| crystal | symmetry | case | method | remark | result | measured |
|---|---|---|---|---|---|---|
| Al5Co2MnPtNi | Pm | - | GGA-PBEsol | - | DOS within ~0.2 eV of EF 0.506 states/eV per atom; spin polarization near EF -8.67 %; maximum atom-resolved spin moment 1.182 μ_B | - |
| ThCo2 | P6/mmm | - | r²SCAN | doubtful: the average over energy may be far from the value at the Fermi level itself, and can even change the other way | DOS within ~0.2 eV of EF 1.242 states/eV per atom | - |
| ordered Cs0.5Rb0.5PbI3 | P4/mmm | - | GGA-PBE | - | volume per atom 52.5 Å3/atom | - |
| B20 MnSi | P213 | -0.8% biaxial strain in the (001) plane | MACE-MPA-0 (machine-learned potential) | - | volume per atom 11.6 Å3/atom | unstrained MnSi (P213): volume = 11.82 Å³/atom (diffraction) |